{"formula": "MoS2", "case": "two-dimensional structure", "xc": "non-SCC DFTB+LJ (tight binding)", "computed widest gap near the Fermi level [eV]": 1.264, "computed gap between filled and empty levels [eV]": 1.264}
{"formula": "Li6CuAl", "sg": "P-6m2, hexagonal", "xc": "vdW-DF-C09", "elastic constant C33 [GPa]": 70.96, "elastic constant C44 [GPa]": 7.63, "Poisson's ratio (Hill average)": 0.338}
{"formula": "Mg3SbAsP4", "sg": "P-43m, cubic", "xc": "PET-MAD-S 1.6 (machine-learned potential)", "remark": "doubtful: the cell and its end members may not have kept one structure", "energy of mixing from Mg3Sb2P4 and Mg3As2P4 in the P-43m structure [meV/atom]": -23.02}
{"formula": "TiCuAl4", "sg": "P4/nmm, tetragonal", "case": "(100) face, 8.1 Å film", "xc": "LDA", "computed band gap [eV]": 0.0}
{"formula": "Ac", "sg": "Fm-3m, cubic", "xc": "r²SCAN", "density of states within about 0.4 eV of the Fermi level [states/eV per atom]": 1.573}
{"formula": "Pd2PtNi5", "sg": "P4/mmm, tetragonal", "case": "iron dopant on a palladium site, 12.5% Fe", "xc": "r²SCAN", "density of states within about 0.4 eV of the Fermi level [states/eV per atom]": 1.046, "spin polarisation near the Fermi level [%]": -70.16, "net spin moment of the cell [μB]": 22.92, "largest spin moment on one atom [μB]": 3.223}
{"formula": "willemite-II Si3N4", "sg": "I-43d, cubic", "case": "aluminum dopant on a silicon site, 1 in 12", "xc": "r²SCAN", "lattice constant a [Å]": 6.474, "mean distance from the doped site to its 4 nearest neighbours [Å]": 1.855, "change in volume per atom [%]": 1.526}
{"formula": "α-cristobalite SiO2", "sg": "P41212", "case": "(001) surface, 10.7 Å film", "expt.": "SiO2 (amorphous): ionisation energy 9.4 eV", "xc": "HSE06", "ionization potential [eV]": 9.4}
{"formula": "ordered BaHf0.5Zr0.5O3", "sg": "P4/mmm, tetragonal", "xc": "PET-OMat-S (machine-learned potential)", "shear modulus (Hill average) [GPa]": 95.85, "Young's modulus (Hill average) [GPa]": 238.2, "elastic constant C11 [GPa]": 279.3, "elastic constant C12 [GPa]": 101.1, "elastic constant C13 [GPa]": 82.75, "elastic constant C33 [GPa]": 297.6}
{"formula": "ordered Ga0.6Al0.4P0.4As0.6", "sg": "Imm2, orthorhombic", "case": "(100) face, 6.0 Å film", "xc": "LDA", "remark": "doubtful: it includes the strain energy of another functional's geometry", "surface energy [J/m²]": 1.0}
{"formula": "ordered In0.75Ga0.25Se", "sg": "P3m1, trigonal", "xc": "PBE+D3(BJ)", "hole mass (harmonic mean over directions) [m_e]": 0.130}
{"formula": "orthorhombic NiGe", "sg": "Pnma, orthorhombic", "case": "(010) face, 3.4 Å film", "xc": "LDA", "mean distance to the nearest neighbour [Å]": 2.328, "distance between the film's outermost nuclei [Å]": 2.592, "shortest distance between two atoms [Å]": 2.328}
{"formula": "Mg4CdZnO6", "sg": "P2/m, monoclinic", "xc": "HSE06@PBE", "computed widest gap near the Fermi level [eV]": 4.101, "computed gap between filled and empty levels [eV]": 4.101}
{"formula": "Sr2PbO4-type Cd2SnO4", "case": "(010) face, 5.0 Å film", "xc": "LDA", "electron affinity [eV]": 5.2}
{"formula": "ordered Mg0.25Zn0.75O", "sg": "Amm2, orthorhombic", "expt.": "Mg0.25Zn0.75O (alloy, wurtzite, P63mc): band gap 3.8 eV (film, 300 K, optical absorption)", "xc": "HSE06@PBE", "computed band gap [eV]": 3.0}
{"formula": "ordered In0.25Ga0.5Al0.25P", "sg": "P-4m2, tetragonal", "case": "nitrogen dopant on a phosphorus site (next to 2 Al and 2 Ga), 1 in 16", "xc": "PBE", "substitution energy [eV]": 0.7}